First-principles data

compound  symmetry  case  theory  result  measured
CB4Cl6O  R3m, no. 160  1.5 GPa  r2SCAN+D3(BJ)  conduction-band effective mass 2.75 m_0  -
SnO (tin monoxide)  Pca2_1, no. 29  uniaxial strain ∥ [100]: +3%  DSH  theoretical band gap E_g 2.47 eV  unstrained SnO (P4/nmm): band gap = 0.7 eV
In4Bi  P-3m1, no. 164  -  r²SCAN  near-Fermi-level density of states (DOS, window half-width ≈ 0.2 eV) 0.405 states/eV per atom  -
FeSi-type cobalt monosilicide  -  uniaxial strain ∥ [111]: -1%  GFN1-xTB (tight binding)  strain energy 0.665 meV atom⁻¹; uniaxial stress (tension positive) -1.853 GPa  -
Ca2SnO4 (calcium orthostannate)  Pbam, no. 55  biaxially strained by +1.5% in the (010) plane  MS-B86bl  volume per atom 13.8 A^3/atom  unstrained Ca2SnO4 (Pbam): volume = 13.02 Å³/atom (diffraction)
LiNbRhTl  F-43m, no. 216  -  vdW-DF-C09  volume per atom 16.0 A^3/atom  -
PbH2S2  P-3m1, no. 164  -  rVV10  Hill-averaged shear modulus G_H 7.00 GPa; isotropic Young's modulus in the Voigt–Reuss–Hill (VRH) scheme 18.82 GPa; second-order elastic constant C11 35.79 GPa; second-order elastic constant C12 23.08 GPa; second-order elastic constant C13 13.87 GPa  -
Ti3Co4Pt  R-3m  -  r²SCAN  near-Fermi-level density of states (DOS, window half-width ≈ 0.2 eV) 0.685 states/eV per atom; Hill-averaged shear modulus G_H 70.85 GPa; isotropic Young's modulus in the Voigt–Reuss–Hill (VRH) scheme 191.6 GPa; second-order elastic constant C11 345.8 GPa; second-order elastic constant C12 178.5 GPa; second-order elastic constant C13 140.1 GPa  -
HfNb2TiO8  P2/m, no. 10  -  MACE-MPA-0 (machine-learned potential)  bulk modulus K 202 GPa  -
AgBiS2 (silver bismuth sulfide)  R-3m, no. 166  -  RPA@r2SCAN  E_f -0.37 eV/atom  AgBiS2 (phase not stated): formation enthalpy = -118.6 kJ/mol (298 K, EMF)
Cs2PtF5  P4/mmm, no. 123  -  mTASK  near-Fermi-level density of states (DOS, window half-width ≈ 0.2 eV) 0.056 states/eV per atom  -
Ga5Al3N5As3  Pm, no. 6  -  r²SCAN  near-Fermi-level density of states (DOS, window half-width ≈ 0.4 eV) 0.115 states/eV per atom  -